Computed values

According to MACE-MPA-0+D3(BJ) (machine-learned potential), C$_4$H$_9$NO$_3$ [P2$_1$2$_1$2$_1$] has a ΔH$_f$ of -0.69 eV atom⁻¹. In experiments on it, the formation enthalpy is -776.3 kJ/mol, or -0.4733 eV/atom.
At the r2SCAN+rVV10 level, Al$_3$Ni$_2$RhHf$_3$ [P-62m] shows a ΔH$_f$ of -0.72 eV atom⁻¹.
According to hybrid DFT (HSE06), Ni$_5$VAs [P4/mmm] (remark: doubtful) has a ΔH$_f$ of -0.22 eV atom⁻¹.
At the MACE-MPA-0 (machine-learned potential) level, ordered TiS$_{0.5}$Se$_{1.5}$ [P2/m] (remark: doubtful: it includes the strain energy of another functional's geometry) shows a ΔH$_f$ of -1.05 eV atom⁻¹.
According to DFT-PBEsol, BaMgPH [P4/nmm] has a ΔH$_f$ of -0.83 eV atom⁻¹.
According to r2SCAN+D3(BJ), BiLiO$_2$ [P4/nmm] has a ΔH$_f$ of -1.63 eV atom⁻¹.
According to TPSS, V2CrC2 [Cmc21] (remark: doubtful: it includes the strain energy of another functional's geometry) has a ΔH$_f$ of -0.43 eV atom⁻¹.
At the TPSS level, GaFe$_3$Mg$_2$ [R-3m] (remark: doubtful: it includes the strain energy of another functional's geometry) shows a ΔH$_f$ of 0.00 eV atom⁻¹.
According to hybrid DFT (HSE06), LaScO3 [P2/c] (remark: doubtful: it includes the strain energy of another functional's geometry) has a ΔH$_f$ of -3.50 eV atom⁻¹.
According to PET-OMat-S (machine-learned potential), Zn$_2$HgCdTe$_4$ [Pm] has a ΔH$_f$ of -0.37 eV atom⁻¹.
According to DFT (LDA), CdMgSe2 [P3m1] has a ΔH$_f$ of -0.86 eV atom⁻¹.
According to r2SCAN-L, SnZrS$_2$Se$_2$ [Cm] (remark: doubtful: it includes the strain energy of another functional's geometry) has a ΔH$_f$ of -0.98 eV atom⁻¹.